Calculated properties

PBEsol+DMFT predicts that v_Al^{0} (12-fold site) in Al8Fe4Lu (space group No. 139) (26-site supercell) has a largest lasting moment of a d shell in the paramagnet of 1.012 μB and a largest instantaneous moment of a d shell of 1.944 μB.
DD-r²SCANH gives N_O (site 1 of 7) in O7TaY3 (space group No. 2) (substituted fraction x = 1/28) a calculated widest gap near the Fermi level of 3.793 eV, a calculated gap between filled and empty levels of 3.793 eV, a net spin moment of the cell of 1 μB and a largest spin moment on one atom of 0.733 μB.
MACE-MPA-0 (machine-learned potential) gives Y5Ga3Ge (space group Cm) a bulk modulus of 61 GPa.
PET-MAD-S 1.6 (machine-learned potential) predicts that In_Cd (site 2 of 3) in CdTe2Zn (space group No. 5) (substituted fraction x = 1/9) has a substitution energy of 0.40 eV.
DFT-PBEsol predicts that hexagonal iron germanide (space group No. 191) has a volume of 13.8 Å³ per atom. In the lab, FeGe (P213) shows a volume of 12.89 Å³/atom (diffraction).
HISS+SOC predicts that TlGeF2Br (space group P21/m) has a calculated band gap of 3.85 eV.
DFT (LDA) gives Ag2AlCu4 (space group No. 160) a density of states within about 0.4 eV of the Fermi level of 0.297 states/eV per atom.
DFT-PBEsol gives Au3Sb (space group No. 59) a density of 15.34 g/cm³, a mean distance to the nearest neighbour of 2.864 Å and a mean distance from Sb to its 12 nearest neighbours of 3.079 Å.
DFT-PBEsol gives the (110) surface of Zr4N (space group Cmce) (5.6 Å film) a density of states within about 0.2 eV of the Fermi level of 1.042 states/eV per atom.
DFT-PBEsol gives AgSi2SrZn (space group No. 119) a density of states within about 0.4 eV of the Fermi level of 0.228 states/eV per atom.
DFT-r2SCAN predicts that MgSeSiTe3Tl2 (space group No. 8) has a mean distance from Te to its 2 nearest neighbours of 2.683 Å and a mean distance from Se to its 2 nearest neighbours of 2.441 Å.
HSE03 predicts that O_N in manganese gallium nitride (space group No. 166) (substituted fraction x = 1/7) has a net spin moment of the cell of 65.17 μB and a largest spin moment on one atom of 2.965 μB.
DFT-PBEsol gives Cl_C in C6Cr23 (space group No. 225) (substituted fraction x = 1/6) a substitution energy of 3.02 eV.
DFT-HSE06 predicts that Sr_Sc (next to 2 As, 3 P and 1 Sb) in As2P3SbSc6 (space group No. 2) (substituted fraction x = 1/18) has a substitution energy of 1.88 eV.
DFT-PBEsol predicts that v_La^{0} in LaO6Y3 (space group No. 146) (70-site supercell) has a net spin moment of the cell of 3 μB and a largest spin moment on one atom of 0.403 μB.
DFT-PBEsol gives the (11-20) surface of BaLa2Co (space group P-3m1) (8.1 Å film) a surface energy of 0.77 J/m².